Computed values

HfNi2As2 (P-3m1) / LDA / volume 15.2 Å³/atom
ZrTiTa₂Nb₄Ge₄ (I4mm) / r2SCAN+rVV10 / volume 17.3 Å³/atom
D1a WNi₄ / PBEsol / volume 11.3 Å³/atom [experiment: volume 11.67 Å³/atom (diffraction)]
ZnAlAsS (R3m), +1% biaxial strain parallel to (10-10) / PET-MAD-S 1.6 (machine-learned potential) / volume 21.6 Å³/atom
ZrV3C4 (Pm-3m) / PET-OMAD-S (machine-learned potential) / volume 9.8 Å³/atom
BaSr3Pt2I2 (Pm) / HSE06 / volume 34.2 Å³/atom
Cu (Fm-3m) / EAM (force field) / volume 11.8 Å³/atom [experiment: volume 11.81 Å³/atom (diffraction)]
PdNiAs (P-62m) / MACE-MPA-0 (machine-learned potential) / volume 14.1 Å³/atom